Simulation summary

[r2SCAN shifted to the HSE06 gap] Tl2Cd2TeO6 (space group C2/m): n (E ∥ b, λ = 589 nm) = 2.26, refractive index n for 589 nm light polarised at 45° to the c axis = 2.33, refractive index at 589 nm in a direction 29° from the a axis = 2.38
[r2SCAN+rVV10] SeO₂ (selenious anhydride) (space group P2₁2₁2₁): cell volume per atom = 14.3 Å³ per atom [measured: SeO2 (P42/mbc): volume 14.75 Å³/atom (286 K, diffraction)]
[r²SCAN] F6 Li1 Pb1 Rh1 (space group P3̄1c): occupation n_2p per F atom = 5.6, mean energy of the filled fluorine 2p states measured from the valence band edge = -4.46 eV
[r²SCAN] Mg2TiPd9 (space group P4/mmm): absorption cross section per unit volume of a small sphere in water from 400 to 700 nm = 13 μm²/μm³, absorption cross section per unit volume of a small sphere in water from 700 to 1350 nm = 4.3 μm²/μm³
[r²SCAN] Be1 Mg1 P4 Sn2 (space group I4̄): elastic modulus c11 = 103 GPa, elastic modulus c12 = 52.4 GPa, elastic modulus c13 = 52.2 GPa, elastic modulus c33 = 113 GPa, elastic modulus c44 = 50.9 GPa, elastic modulus c66 = 51.0 GPa
[r²SCAN] Al3 La5 Mg1 (space group P6₃/mcm): Re(ε) at 633 nm = -5.9, imaginary relative permittivity (2nk) at 633 nm = 22
[r2SCAN+rVV10 shifted to the HSE06 gap] RbTlAgCl3 (space group P21/m): static refractive index n(0) = 1.83, electronic contribution to the dielectric constant = 3.35, index of refraction at 589 nm = 1.88, optical anisotropy Δn in the long-wavelength limit = 0.022, birefringence at 589 nm = 0.032, Abbe number = 22
[r²SCAN] La1 Ni9 Sc2 (space group R3̄m): net magnetic moment μ = 0.13 μB per atom